Calculated properties

[r2SCAN with independent particles and HSE06's gap] cubic BaTiO3 (#221), gap: HSE06, wavelength: 589, thickness: 500: spread in the absorption edge across light polarizations = 0.00 eV, linear absorption coefficient at a wavelength of 589 nm = 0.00 per μm, photovoltaic efficiency limit for an absorber thickness of 500 nm = 2.0 %, high-frequency dielectric constant ε∞ in the independent-particle approximation = 5.32, Abbe number (νd) = 16.1 [experiment: BaTiO3 (tetragonal perovskite, P4mm): electronic permittivity 5.3 (single crystal, ellipsometry)]
[DD-r2SCANH with spin-orbit coupling] TlCuSe4 (P21/c): DD-r²SCANH direct–fundamental gap difference Eg,dir − Eg = 0.01 eV
[LDA] intermetallic CdIn (#166): bulk modulus B = 55 GPa
[a fit to the RPA's screening (on r2SCAN's bands)] CuCdBS3 (Cc): range-separation parameter of the model dielectric function = 1.31 Å⁻¹